HSE06 run on Cr5Mn (space group C2/m), (110) surface, 10.6 Å film (remark: doubtful: it includes the strain energy of another functional's geometry) finished: surface energy σ = 3.94 J m⁻²
r2SCAN run on Ca-Ga compound Ca5Ga (space group P4/mmm), (110)-oriented surface, 10.6 Å film finished: average DOS within approximately ±0.2 eV of the Fermi level = 0.862 states/eV per atom
HSE06 run on Ge4SSe3 (space group Cmc21), isolated sheet, 1 layer finished: computed band gap = 1.69 eV [observed: GeS0.25Se0.75 (alloy, Pnma): band gap 1.27 eV (nanostructure, diffuse reflectance)]
PBEsol run on Pt-Ag compound PtAg3 (space group C2/m), (010)-oriented surface, 5.7 Å film finished: computed band gap = 0.00 eV
Stillinger-Weber (force field) run on Cd2Hg2ZnSe3S2 (space group Cm) finished: modulus of rigidity (Hill average) = 28.54 GPa, modulus of elasticity (Hill average) = 74.06 GPa, ω_max(Γ) of the simulation cell = 415.2 1/cm, mixing energy relative to Cd2Hg2ZnS5 and Cd2Hg2ZnSe5 in the Cm structure = 7.089 meV per atom, Voigt-Reuss-Hill Poisson ratio ν_VRH = 0.298, speed of sound (longitudinal, polycrystalline) = 3.922 km s⁻¹
MVS run on Ti-Ni-Cu-Zn compound TiNiCuZn (space group F-43m), point defect Cd_Cu, 1 in 8 finished: average DOS within approximately ±0.4 eV of the Fermi level = 0.684 states/eV per atom
r2SCAN run on hafnium nickel telluride (Hf6NiTe2) (space group P31m), point defect Se_Te, 1 in 6 finished: a = 7.570 Å, unit cell dimension c = 3.648 Å, average bond length at the dopant site (9 nearest neighbors) = 2.890 Å, per-atom volume change ΔV/V0 = -1.390 %
PBEsol run on Ti-Pd-In compound Ti2Pd2In, (100)-oriented slab, about 11 Å thick (on the ordered crystal's own axes), with Pt for the outermost Pd finished: nearest-neighbor distance averaged over all atoms = 2.650 Å, thickness d from the bottommost to the topmost atom = 9.357 Å, nearest-neighbor distance between a substituted site and the rest of the film = 2.618 Å
PBEsol+DMFT run on iron fluoride (FeF3) (space group I41/amd), point defect Mn_Fe, 1 in 8 finished: largest screened d-shell local moment in the paramagnetic phase = 4.804 μ_B, maximum equal-time d-shell moment = 4.823 μ_B
AM05 run on Ni2Au2In (space group C2/c) finished: average DOS within approximately ±0.4 eV of the Fermi level = 0.675 states/eV per atom
PBEsol run on ScPdSi (space group Pnma), Ge substituting for Si, 1 in 8 finished: average DOS within approximately ±0.4 eV of the Fermi level = 0.633 states/eV per atom
r2SCAN run on ZnCd7SeTe7 (space group Pmm2) finished: avg. distance from Cd to its 4 NNs = 2.818 Å
LDA run on pseudobrookite-type MgTi2O5, point defect Co_Ti, 1 in 12 finished: total spin moment ms of the cell = 4.999 μ_B, max. atomic spin moment ms = 3.057 μ_B
r²SCAN+rVV10 run on hafnium zirconium cobalt silicide (HfZrCoSi2) (space group C2/m), point defect Co_Hf^{0}, 30-atom cell, from the pure elements (remark: doubtful: it includes the strain energy of another functional's geometry) finished: formation enthalpy = 2.61 eV
PBEsol+DMFT run on TaW2MoP4 (space group P3m1), Bi substituting for W (site 1 of 2), 1 in 8 finished: largest screened d-shell local moment in the paramagnetic phase = 0.082 μ_B, maximum equal-time d-shell moment = 1.734 μ_B
vdW-DF3-opt1 run on indium gallium aluminum arsenide (In3GaAl2As6) (space group Cm), point defect Pb_In (site 2 of 3), 1 in 9 (remark: doubtful: it includes the strain energy of another functional's geometry) finished: substitutional energy = 1.30 eV
sX-LDA run on CrSCl (space group Pmmn), point defect S_Cl^{0}, 24-atom cell (remark: doubtful) finished: computed largest energy gap near the Fermi level = 1.063 eV, computed occupied-unoccupied gap = 1.063 eV, total spin moment ms of the cell = 23 μ_B, max. atomic spin moment ms = 3.442 μ_B
PBEsol run on scandium tantalum nitride (ScTaN2) (space group P63/mmc), (11-20)-oriented surface, 7.6 Å film finished: surface energy σ = 3.17 J m⁻²
r2SCAN run on zinc titanium nitride (ZnTiN2) (space group I-42d), point defect Ti_Zn^{0}, 40-atom cell, from the pure elements finished: formation enthalpy = -1.39 eV
PBEsol run on Rb2PdF3Br (space group Amm2) finished: Debye temperature (elastic) = 172.1 K
HISS run on LaScCu4 (space group P6/mmm), (10-10) surface, 3.7 Å film finished: work function Φ = 4.21 eV
PBE0 run on In4PAsSb2 (space group I-42m), point defect Vac_Sb^{0}, 32-atom cell finished: max. atomic spin moment ms = 0.032 μ_B
PET-OMat-S (machine-learned potential) run on Hf2Zr2Ta3NbSn4 (space group C2) finished: Debye temperature (elastic) = 234.3 K
r²SCAN+SOC run on IrAu2Zn5 (space group I4/mmm), (100) surface, 10.0 Å film finished: average DOS within approximately ±0.2 eV of the Fermi level = 0.255 states/eV per atom
r2SCAN run on NaLaCoWO6 (space group P21/m) finished: a = 5.551 Å, lattice parameter b = 5.507 Å, unit cell dimension c = 7.843 Å
r2SCAN run on rubidium uranium gold selenide (RbUAuSe3) (space group Cmcm), (110)-oriented surface, 4.0 Å film finished: max. atomic spin moment ms = 2.260 μ_B
PBEsol run on Ag3ScBi2 (space group C2/m) finished: volume = 21.9 A^3/atom
HSE06 run on Ti-Ir-In compound Ti3Ir4In (space group P4/mmm), point defect Ge_In, 1 in 4 finished: substitutional energy = -0.33 eV
HSE06+D3 run on PtS2Cl2 (space group C2/m), isolated sheet, 3 layers finished: IP = 7.40 eV
HSE06 run on Sn2SiTe3S (space group Cm) finished: computed band gap = 1.29 eV
HSE06 run on In5Ga3Te8 (space group I4/mmm), neutral Ga vacancy (site 2 of 2), 32-atom cell finished: average DOS within approximately ±0.4 eV of the Fermi level = 0.326 states/eV per atom
MS-B86bl run on CaPt2Ga2 (space group I4/mmm), (100) surface, 6.1 Å film finished: work function Φ = 3.71 eV